First-principles data

When La2ScAlO6 in C2/m, no. 12 is calculated with PBEsol0, the calculated band gap is 6.1 eV.
We ran PBE+D3(BJ) on ScAl2N3 in P-3m1, no. 164 and found that its density is 3.552 g/cm³, its mean distance to the nearest neighbour is 1.988 Å, its lattice constant a is 3.479 Å, its lattice constant c is 12.58 Å and its mean distance from the Sc site to its 3 nearest neighbours is 2.008 Å.
We ran DFT-PBE on Zn3InAlO6 in R3m and found that its calculated smallest direct gap is 1.279 eV.
When Hf2ZrTiS8 in P2/m, no. 10 (-1% (001) biaxial strain) is calculated with DFT-PBE (remark: doubtful), the electron effective mass is 0.56 electron masses.
When InAl7P5As3 in Cm, no. 8 (cell parameters taken from InGa7P5As3) is calculated with DFT-PBE, the hole mass (harmonic mean over directions) is 0.299 m_e.
When BaTaNb2O6 in Amm2, no. 38 is calculated with DFT-r2SCAN (remark: doubtful: it includes the strain energy of another functional's geometry), the formation energy is -2.5 eV per atom.
When Mn4N in Pm-3m, no. 221 is calculated with DFT-PBE (remark: doubtful), the volume is 11 Å³ per atom. Experimentally, Mn4N (Pm-3m) has a volume of 11.57 Å³/atom (diffraction).
We ran DFT (LDA) on MnP-type PtGe in Pnma (+4.5% shear strain between [001] and [010]) and found that its mean distance to the nearest neighbour is 2.476 Å, its shortest distance from Ge to its first shell of neighbours is 2.476 Å and its longest distance from Ge to its first shell of neighbours is 2.656 Å.